{"compound": "Na2SrGeS4", "space_group": "I-42m", "method": "r²SCAN", "computed band gap [eV]": 2.92, "measured": "Na2SrGeS4 (trigonal): band gap = 3.8 eV"}
{"compound": "In3AsSb2", "space_group": "I-4m2", "method": "GGA-PBE", "computed band gap [eV]": 0.00}
{"compound": "MoN(10-10)", "space_group": "P6_3/mmc", "system": "slab thickness = 9.8 Å", "method": "r²SCAN", "computed band gap [eV]": 0.00, "measured": "bulk MoN (P63mc): band gap = 0 eV (a metal, no gap)"}
{"compound": "EuZn2PAs(11-20)", "space_group": "P3m1", "system": "slab thickness = 6.1 Å", "method": "r²SCAN", "computed band gap [eV]": 0.00}
{"compound": "ordered Al1.5In0.5O3", "space_group": "R3", "method": "PBEsol+D3", "computed band gap [eV]": 3.73}
{"compound": "Mg5In", "space_group": "P-62m", "system": "(10-10) surface, 19.2 Å film", "method": "revPBE", "computed band gap [eV]": 0.00}
{"compound": "ordered In0.5Al0.375Ga0.125P", "space_group": "P3m1", "method": "RPBE", "computed band gap [eV]": 1.47}
{"compound": "LiSiNO", "space_group": "Pca21", "system": "(100) surface, 10.4 Å film", "method": "WC", "computed band gap [eV]": 3.61}